Simulation summary

Compound & Symmetry & System & observed & Functional & Remark & Result \\
\hline
rocksalt lead telluride & Fm-3m, no. 225 & - & volume = 33.61 Å³/atom (298 K, diffraction) & optB88-vdW & - & volume 37 Å³/atom \\
SeMoO6 & - & 2D sheet, same cell size and shape as WMoO6 & - & HSEsol & doubtful: this k-mesh is coarse for a metal & work function 9.6 eV \\
PbZnSe2 & - & sheet & - & PET-OMat-S+D3(BJ) (machine-learned potential) & without LO-TO splitting & highest zone-center phonon frequency 241 cm-1 \\
PdPt2Ni & Pmmm, no. 47 & uniaxial strain ε = -1.2% along [010] & - & LDA & - & computed band gap 0.0 eV \\
Hg5Zn3S7Se & P3m1, no. 156 & - & - & PBE & - & lattice constant a 4.098 Å; lattice constant c 27.27 Å; density 6.292 g/cm³; mean distance to the nearest neighbour 2.487 Å; shortest distance from S to its first shell of neighbours 2.349 Å; longest distance from S to its first shell of neighbours 2.582 Å \\
HfSiTe (hafnium silicon telluride) & - & 2D sheet, isotropic in-plane strain of +2% & - & r2SCAN & - & work function 4.8 eV \\
Ba2BiTaO6 & I4/m, no. 87 & - & - & r2SCAN & without LO-TO splitting & highest zone-center phonon frequency 777 cm-1 \\
rocksalt lead selenide & - & +1% biaxial strain parallel to (111) & unstrained PbSe (Fm-3m): volume = 28.45 Å³/atom (120 K, diffraction) & PET-OMAD-S (machine-learned potential) & - & volume 29 Å³/atom \\
K3W4O12 & Im-3m & at 4 GPa & - & r2SCAN & - & density of states within about 0.4 eV of the Fermi level 0.172 states/eV per atom \\
Si8C7Ge & P3m1, no. 156 & under 4 GPa pressure & - & rev-vdW-DF2 & - & lattice constant a 3.045 Å; lattice constant c 22.96 Å; density 3.436 g/cm³; mean distance to the nearest neighbour 1.910 Å; shortest distance from Ge to its first shell of neighbours 2.485 Å; longest distance from Ge to its first shell of neighbours 2.485 Å \\
GeSc2SeTe3 & Imm2, no. 44 & -2.25% biaxial strain parallel to (100) & - & PET-OMat-S (machine-learned potential) & - & volume 27 Å³/atom \\
Bi2InSbSe6 & - & sheet & - & PBE+D4 & doubtful & ionization energy 5.6 eV \\
CuGaPCl & I212121, no. 24 & -0.5% biaxial strain parallel to (001) & - & PET-OMAD-S (machine-learned potential) & - & volume 20 Å³/atom \\
Na2O (sodium oxide) & Pnma, no. 62 & uniaxial strain ε = +1% along [100] & - & LDA & - & computed smallest direct gap 1.667 eV \\
Cd5S3Se2 & R3m & - & - & PBE & - & computed band gap 0.6 eV \\
AgCuAl3 & Cm & +1.6% uniaxial strain along [100] & - & PET-OMAD-S (machine-learned potential) & - & volume 15 Å³/atom \\
TaWS2Se2 & C2/m, no. 12 & - & - & MS2 & doubtful: it includes the strain energy of another functional's geometry & formation energy -0.6 eV/atom \\
Na2TiMoO6 & R3, no. 146 & -1.5% biaxial strain parallel to (0001) & - & LDA & - & energy relative to the unstrained cell 4.636 meV/atom; mean in-plane stress, positive in tension -4.636 GPa \\
GeSc4Te7 & P-3m1 & - & - & HSE03 & - & computed smallest direct gap 1.684 eV \\
KLiTa2O6 & R3, no. 146 & -2.4% biaxial strain parallel to (0001) & - & PBE & doubtful & hole mass (harmonic mean over directions) 2.272 m_e \\
ilmenite NaSbO3 & R-3 & -1% biaxial strain in the (0001) plane & - & LDA & - & energy relative to the unstrained cell 2.355 meV/atom; mean in-plane stress, positive in tension -2.917 GPa \\
w-BN & P63mc & at 8 GPa & BN (4-coordinated) at ambient pressure: refractive index = 2.117 (at 589 nm); BN (F-43m) at ambient pressure: electronic permittivity = 4.5; BN (hexagonal layered (hBN), P63/mmc) at ambient pressure: size of the birefringence = 0.9 (single crystal, at 250 nm, optically negative, imaging spectroscopic ellipsometry) & LDA & - & lowest optical phonon at the zone centre (negative if imaginary) 476.3 cm⁻¹; mean electronic relative permittivity 4.557; long-wavelength refractive index (mean over directions) 2.135; birefringence (extraordinary less ordinary index) 0.035 \\
In2Ga2SSe3 & P3m1, no. 156 & uniaxial strain ε = +0.5% along [1-100] & - & PBE+D3(BJ) & - & lattice constant a 3.865 Å; lattice constant c 16.15 Å; density 5.088 g/cm³; mean distance to the nearest neighbour 2.542 Å; shortest distance from In to its first shell of neighbours 2.620 Å; longest distance from In to its first shell of neighbours 2.626 Å \\
Mg2SiGeO6 & Cm, no. 8 & sheared by +3.38% between the [010] and [100] axes & - & PBEsol & - & computed smallest direct gap 3.401 eV \\